According to r2SCAN, BeZnS2 (R3m) (-1.6% biaxial strain in the (0001) plane) has a lattice strain Δd/d_0 of the (0001) planes of 0.833 %.
According to PET-OMat-S (machine-learned potential), MnOsAl (P4/nmm) has a lowest Γ-point phonon frequency excluding acoustic modes (imaginary reported as negative) of 111.2 1/cm.
At the HSE06 level, LuRu (Pm-3m) shows a calculated E_gap of 0.00 eV.
At the PBEsol level, Na2CdZnF6 (Fm-3m) (remark: doubtful) shows a hole effective mass (harmonic mean over directions) of 1.013 m_0.
According to HSE06, rutile HfO2 (P42/mnm) (at 2.5 GPa) has a calculated E_gap of 5.69 eV. Measurements on HfO2 (monoclinic, P21/c) at ambient pressure find a band gap of 6.0 eV (approximate).
According to r2SCAN, MgZn₄Se₅ (R-3m) has an average volume per atom of 19.1 Å³ per atom.
At the HSE06 level, Ta₄Nb₃ (P6/mmm) shows an average volume per atom of 18.4 Å³ per atom.
At the PBEsol level, NaCdSb (P6₃/mmc) (remark: without LO-TO splitting) shows a top zone-centre optical mode of 174 1/cm.
At the PET-MAD-S 1.6 (machine-learned potential) level, WC (Cmcm) shows an average volume per atom of 11.3 Å³ per atom. When WC (P-6m2) is measured, the volume is 10.32 Å³/atom (diffraction).
At the DD-RSH-CAM level, Ca3ZnO4 (Cmmm) (-2.4% uniaxial strain along [001]) shows a calculated direct gap E_g,dir of 6.186 eV.
At the HSE06 level, NbNi₂Mg (P4/mmm) (at the lattice parameters of NbNi₂In) shows a calculated E_gap of 0.00 eV.
According to optB88-vdW, MgHf₂C (R3m) has an average volume per atom of 18.2 Å³ per atom.
At the r2SCAN level, Rh₄Pt (I4/m) shows a theoretical density of 14.37 g cm⁻³, an average nearest-neighbor distance of 2.685 Å, a lattice parameter along the a axis of 6.053 Å, a cell parameter along the c axis of 3.828 Å and a mean distance between the platinum site and the 12 closest atoms of 2.712 Å.
According to PBEsol, TaNbN2 (Pmma) has a bulk modulus of 353 GPa.
According to HSE06, LaInS₂ (R-3m) has an effective mass of electrons of 0.32 m_0.
At the r2SCAN level, InGa₃N₄ (Cm) shows an average volume per atom of 12.4 Å³ per atom.
According to r2SCAN+D3(BJ), Li₂InAlSe₂S₂ (C2) has a low-frequency dielectric constant of 7.4.
According to revTPSS, TlSeS (P2₁/c) has a hole effective mass (harmonic mean over directions) of 0.455 m_0.
According to optB88-vdW, NbZr₃C₂N₂ (Cmmm) has an average volume per atom of 12.1 Å³ per atom.
At the PBEsol level, La₂PtAu (Amm2) shows an average volume per atom of 25.4 Å³ per atom.
At the AM05 level, AlScZr2 (P4mm) shows an average volume per atom of 20.8 Å³ per atom.
At the HSE06 level, VS₂ (R-3m) shows a largest local magnetic moment (spin contribution) of 1.217 μ_B.
At the PET-OMAD-S (machine-learned potential) level, ZrPdAg (I4mm) shows a C44 of 58.89 GPa and a Poisson's ratio from the Hill-averaged bulk and shear moduli of 0.351.
According to vdW-DF-cx, MgPbP2 (I-42d) has an effective mass of electrons of 0.05 m_0.